We ran Slack's formula on r²SCAN's elastic constants on Al2GeTe (I-42d) and found that its lattice thermal conductivity estimated with the Slack equation at room temperature is 6.9 W/m·K.
When ilmenite-type CuVO3 (R-3) is calculated with Slack's formula on r²SCAN's elastic constants, the lattice thermal conductivity estimated with the Slack equation at room temperature is 1.3 W/m·K.
We ran Slack's formula on r²SCAN's elastic constants on KBO2 (R-3c) and found that its lattice thermal conductivity estimated with the Slack equation at room temperature is 0.66 W/m·K.
When ScGaN2 (Pna21) is calculated with Slack's formula on r²SCAN's elastic constants, the lattice thermal conductivity estimated with the Slack equation at room temperature is 4.3 W/m·K.
We ran Slack's formula on r²SCAN's elastic constants on YScO2(O2) (Cm) and found that its lattice thermal conductivity estimated with the Slack equation at room temperature is 13.4 W/m·K.
When Ba3Al3NbSi2O14 (P321) is calculated with Slack's formula on r²SCAN's elastic constants, the lattice thermal conductivity estimated with the Slack equation at room temperature is 4.6 W/m·K.
We ran Slack's formula on r²SCAN's elastic constants on MgGa2SiN4 (Pmn21) and found that its lattice thermal conductivity estimated with the Slack equation at room temperature is 19.1 W/m·K.
When InGeSe (R-3m) is calculated with Slack's formula on r²SCAN+rVV10's elastic constants, the lattice thermal conductivity estimated with the Slack equation at room temperature is 3.3 W/m·K.
We ran Slack's formula on r²SCAN's elastic constants on LaY3Sc4O12 (Pm) and found that its lattice thermal conductivity estimated with the Slack equation at room temperature is 9.1 W/m·K.
When NbBO4 (I41/amd) is calculated with Slack's formula on r²SCAN's elastic constants, the lattice thermal conductivity estimated with the Slack equation at room temperature is 31.4 W/m·K.
When LiGaO2 (Pna21) is measured, the thermal conductivity is 17 W/(m K) (single crystal, 295 K, 3-omega). When β-LiGaO2 is calculated with Slack's formula on r²SCAN's elastic constants, the lattice thermal conductivity estimated with the Slack equation at room temperature is 5.29 W/m·K.
When Pb2O(SO4) (C2/m) is calculated with Slack's formula on r²SCAN's elastic constants, the lattice thermal conductivity estimated with the Slack equation at room temperature is 0.4 W/m·K.